{"formula": "Al₃AsSb₂", "sg": "Imm2, No. 44", "case": "neutral antimony-on-arsenic antisite (Sb_As), relative to the pure elements, supercell of 30 atoms", "xc": "GGA-PBE", "remark": "doubtful: it includes the strain energy of another functional's geometry", "ΔEf [eV]": 0.86}
{"formula": "monoclinic cobalt diantimonide(001) surface", "sg": "P2₁/c, No. 14", "case": "11.5 Å slab", "xc": "LDA", "remark": "doubtful", "WF [eV]": 4.64}
{"formula": "WMoS₂Se₂", "case": "sheet, at an in-plane biaxial strain of +2.25%", "xc": "LDA", "calculated largest eigenvalue gap in the neighborhood of the Fermi level [eV]": 1.230, "calculated gap between the highest occupied and lowest unoccupied levels [eV]": 1.230}
{"formula": "zinc-blende gallium(III) nitride", "case": "tin atom occupying a gallium lattice site (Sn_Ga), sublattice concentration 1/16", "xc": "PET-MAD-S 1.6 (machine-learned potential)", "energy of substitution [eV]": 1.62}
{"formula": "TaNb₃AsP₃", "sg": "Pmm2, No. 25", "case": "neutral niobium vacancy defect (v_Nb) (next to 4 As and 2 P), supercell of 32 atoms", "xc": "GGA-PBE", "electronic density of states near the Fermi level (within about 0.4 eV) [states/eV per atom]": 0.406}
{"formula": "GaInSb₂", "sg": "P3m1, No. 156", "case": "silicon atom occupying a gallium lattice site (Si_Ga), 25% Si substitution", "xc": "GGA-PBE", "electronic density of states near the Fermi level (within about 0.4 eV) [states/eV per atom]": 0.191}
{"formula": "PdAu₄(001) surface", "sg": "C2/m, No. 12", "case": "18.0 Å slab", "xc": "GGA-PBEsol", "specific surface energy [J m-2]": 1.27}
{"formula": "galena (lead(II) sulfide)", "case": "(001) surface plane, 12.0 Å slab", "xc": "GGA-PBEsol", "remark": "doubtful: it includes the strain energy of another functional's geometry", "specific surface energy [J m-2]": 0.21}
{"formula": "MgCd₂ZnO₄", "sg": "Pm, No. 6", "case": "neutral magnesium-on-zinc antisite (Mg_Zn), relative to the pure elements, supercell of 32 atoms", "xc": "vdW-DF-C09", "remark": "doubtful: it includes the strain energy of another functional's geometry", "ΔEf [eV]": -2.44}
{"formula": "B1 zirconium monocarbide", "xc": "PET-OMAD-S (machine-learned potential)", "bulk modulus [GPa]": 230, "lab value": "bulk modulus 206 GPa (298 K)"}
{"formula": "Ga3SbAs2", "sg": "P3m1", "case": "(11-20) surface, 4.2 Å film", "xc": "PBE+D3(BJ)", "ionization potential (IP) [eV]": 4.98}
{"formula": "CoNiSi4", "sg": "I41/amd", "case": "(110) surface, 5.7 Å film", "xc": "LDA", "WF [eV]": 5.05}
{"formula": "magnesium metagermanate ilmenite", "xc": "GGA-PBEsol", "relative permittivity εr (electronic contribution, averaged over directions)": 3.612, "directionally averaged long-wavelength refractive index": 1.901, "signed birefringence (nε − nω)": -0.093, "lab value": "MgGeO3 (phase not stated): refractive index 1.755 (at 589 nm, middle principal value)"}
{"formula": "B3N2P", "sg": "P3m1", "case": "Si substituting for P, 1 in 4", "xc": "r²SCAN", "electronic density of states near the Fermi level (within about 0.4 eV) [states/eV per atom]": 0.057}
{"formula": "palladium diselenide (PdSe₂)", "sg": "Pa-3, No. 205", "case": "bismuth atom occupying a selenium lattice site (Bi_Se), 12.5% Bi substitution", "xc": "optB86b-vdW", "electronic density of states near the Fermi level (within about 0.4 eV) [states/eV per atom]": 0.564}
{"formula": "Sn₃GeO₈", "sg": "P2/m, No. 10", "xc": "GGA-PBEsol", "calculated largest eigenvalue gap in the neighborhood of the Fermi level [eV]": 0.957, "calculated gap between the highest occupied and lowest unoccupied levels [eV]": 0.957}
{"formula": "InGaS3", "sg": "R3c", "case": "Pb substituting for Ga, 1 in 8", "xc": "GGA-PBEsol", "unit-cell edge length a [Å]": 6.412, "lattice parameter c [Å]": 17.26, "average distance from the dopant site to its 6 nearest neighbors [Å]": 2.732, "lattice volume change on a per-atom basis [%]": 3.245}
{"formula": "Al₂CTe(11-20) surface", "sg": "R3m, No. 160", "case": "12.7 Å slab", "xc": "HSEsol", "EA [eV]": 3.88}
{"formula": "CaPd₂Si₂", "sg": "I4/mmm, No. 139", "case": "neutral silicon vacancy defect (v_Si), supercell of 25 atoms", "xc": "GGA-PBEsol", "electronic density of states near the Fermi level (within about 0.4 eV) [states/eV per atom]": 0.503}
{"formula": "La₂Al₂I(11-20) surface", "sg": "P6₃/mmc, No. 194", "case": "6.5 Å slab", "xc": "r2SCAN+SOC", "remark": "doubtful: it includes the strain energy of another functional's geometry", "specific surface energy [J m-2]": 0.93}
{"formula": "Al2S3", "sg": "Cc", "case": "I substituting for S (site 3 of 3), 1 in 18", "xc": "HSE", "calculated largest eigenvalue gap in the neighborhood of the Fermi level [eV]": 2.382, "calculated gap between the highest occupied and lowest unoccupied levels [eV]": 0.816, "net μ_spin per cell [μB]": 1, "maximum site-projected spin moment [μB]": 0.189, "lab value": "undoped Al2S3 (wurtzite): band gap 4.1 eV (298 K)"}
{"formula": "Ta2Nb2Se3STe4", "case": "sheet", "xc": "GGA-PBE", "mixing energy relative to isostructural TaNbSe₂Te₂ and TaNbS₂Te₂ sheets [meV atom⁻¹]": -0.678}
{"formula": "MgZn2O3", "sg": "P3m1", "case": "Au substituting for Mg (site 1 of 2), 1 in 6", "xc": "B3LYP", "calculated largest eigenvalue gap in the neighborhood of the Fermi level [eV]": 1.636, "calculated gap between the highest occupied and lowest unoccupied levels [eV]": 0.000, "net μ_spin per cell [μB]": 1, "maximum site-projected spin moment [μB]": 0.353, "lab value": "MgZn2O3 (alloy, P63mc): band gap 3.99 eV (film, optical transmission)"}
{"formula": "HgMgSe₂", "sg": "P6₃mc, No. 186", "case": "antimony atom occupying a selenium lattice site (Sb_Se) (next to 1 Hg and 3 Mg), sublattice concentration 1/16", "xc": "PBEsol+D3", "remark": "doubtful: the moment doesn't fit the electron count, so bands are partly filled on this k-mesh", "net μ_spin per cell [μB]": 0.772, "maximum site-projected spin moment [μB]": 0.372}
{"formula": "YAlIn₂N₄", "sg": "Cmmm, No. 65", "xc": "GGA-PBE", "electron effective mass m* [m₀]": 0.10}
{"formula": "ScRu", "case": "(110) film, about 9 Å thick, with Nb for the outermost Sc", "xc": "GGA-PBEsol", "electronic density of states near the Fermi level (within about 0.2 eV) [states/eV per atom]": 0.778}
{"formula": "YSc₄GaN₆", "sg": "P2/m, No. 10", "xc": "GGA-PBE", "remark": "doubtful: it includes the strain energy of another functional's geometry", "formation enthalpy [eV per atom]": -1.49}
{"formula": "Lu₂Si₄TaNbO₁₆", "sg": "P-4m2, No. 115", "xc": "GGA-PBEsol", "bulk modulus [GPa]": 223}
{"formula": "strontium (Sr)", "sg": "Im-3m, No. 229", "case": "(001) surface plane, 16.3 Å slab", "xc": "LDA", "remark": "doubtful: it includes the strain energy of another functional's geometry", "specific surface energy [J m-2]": 0.43}
{"formula": "BiSbSTe₂", "sg": "Cm, No. 8", "xc": "GGA-PBEsol", "formation enthalpy [eV per atom]": -0.21}
{"formula": "Bi2Sb4Te9", "case": "neutral Sb-on-Te antisite (site 3 of 9) in a sheet, 30-atom cell, from the pure elements", "xc": "r²SCAN", "ΔEf [eV]": 1.16}
{"formula": "germania (GeO₂)", "sg": "P1, No. 1", "xc": "GGA-PBEsol", "maximum zone-centre vibrational frequency of the computational cell [1/cm]": 960.0}